Within DFT-PBE, Ga<sub>2</sub>Fe<sub>2</sub>Nd<sub>3</sub> (space group Pnma) is found to have an a-axis lattice constant of 17.01 Å, a b lattice parameter of 4.073 Å and a lattice constant c of 8.919 Å.
Within PBE+D2, Ge<sub>5</sub>SiN<sub>8</sub> (space group F-43m) (-3% biaxial strain in the (001) plane) (remark: doubtful) is found to have a directionally averaged hole effective mass (harmonic mean) of 0.698 mₑ.
Within PBE0@PBE, alumotantite (aluminum orthotantalate) is found to have a calculated bandgap of 5.90 eV.
Pd<sub>6</sub>PtFe (space group Cmcm) (on the lattice of FePtNi6) was studied in DFT-PBEsol, where its average nearest-neighbour interatomic distance equals 2.477 Å and its Pd-site bond length averaged over the 12 nearest neighbours equals 2.509 Å.
InBNP (space group Cm) was studied in rev-vdW-DF2, where its DOS near E<sub>F</sub> (about ±0.2 eV) equals 0.337 states/eV per atom and its Fermi velocity averaged over the Fermi surface equals 4.814 10⁵ m/s.
Within DFT (LDA), AsPS4 (space group I-4) is found to have a ΔE<sub>f</sub> of -0.12 eV per atom.
Ti<sub>3</sub>SiS<sub>8</sub> (space group R-3m) was studied in PET-OMAD-S (machine-learned potential), where its lowest optical-branch frequency at the BZ center (negative for an imaginary mode) equals 72.78 cm⁻¹.
MoWO<sub>6</sub> (space group Pmm2) was studied in DFT (LDA), where its average volume per atom equals 13.5 Å³/atom.
Within PET-OMAD-S (machine-learned potential), ZnCuS<sub>2</sub> (space group Pmc2<sub>1</sub>) (-0.75% uniaxial strain along [100]) is found to have an average volume per atom of 18.0 Å³/atom.
YHg (space group Pm-3m) was studied in DFT (r2SCAN), where its average volume per atom equals 25.4 Å³/atom. Measurements on it find a volume of 24.92 Å³/atom (diffraction).
lanthanum oxytelluride (space group I4/mmm) was studied in PBE0, where its calculated bandgap equals 3.46 eV.
Within rev-vdW-DF2, W4Se3Te5 (space group P3m1) is found to have an a-axis lattice constant of 3.446 Å, a lattice constant c of 27.43 Å, a crystallographic density D<sub>x</sub> of 9.479 g/cm3 and an average nearest-neighbour interatomic distance of 2.647 Å.
TaSi<sub>5</sub>C<sub>6</sub> (space group Pm) was studied in BLYP, where its calculated bandgap equals 0.00 eV.
Within GW (G0W0 from PBE), MgZnO2 (space group R3m) is found to have a calculated E<sub>g</sub>^dir of 3.223 eV. In the lab, MgZnO2 (alloy, P63mc) shows a band gap of 4.5 eV (film).
lead zirconate titanate 50/50 (space group P4/mmm) was studied in hybrid DFT (HSE06), where its calculated E<sub>g</sub>^dir equals 2.883 eV.
Al<sub>5</sub>Nb<sub>3</sub> (space group Pmmm) (+1.5% biaxial strain in the (001) plane) was studied in DFT-PBEsol (remark: doubtful), where its E(ε) − E(0) equals 4.475 meV atom⁻¹.
Pt2Al3 (space group P-3m1) (at 15 GPa) was studied in MEAM (force field), where its average volume per atom equals 15.1 Å³/atom.
Within vdW-DF-C09, marcasite-type ruthenium diantimonide (space group Pnnm) (-1.2% biaxial strain in the (001) plane) (remark: without LO-TO splitting) is found to have a highest optical phonon frequency at Γ of 260 cm⁻¹.
Within DFT-PBEsol, GaInO<sub>3</sub> (space group R32) is found to have an average volume per atom of 11.4 Å³/atom. When GaInO3 (P63/mmc) is measured, the volume is 11.42 Å³/atom (diffraction).
Within PET-MAD-S 1.6 (machine-learned potential), α-MoSi2 (space group I4/mmm) is found to have a lowest optical-branch frequency at the BZ center (negative for an imaginary mode) of 270.0 cm⁻¹.
PbSiCSn (space group Pmn2<sub>1</sub>) was studied in DFT (LDA) (remark: doubtful: it includes the strain energy of another functional's geometry), where its ΔE<sub>f</sub> equals 0.25 eV per atom.
LaScO3 (space group P3m1) was studied in DFT-PBEsol, where its electron effective mass m* equals 1.02 mₑ.
Within DFT-PBE, CoRh<sub>6</sub>Mn<sub>5</sub>C<sub>3</sub> (space group Pmma) is found to have a largest local spin magnetic moment μ<sub>spin</sub> of 3.750 Bohr magnetons.
Within revPBE, Na3SbSe4 (space group I-43m) (on the lattice of Na3SbS4) is found to have a calculated bandgap of 0.94 eV.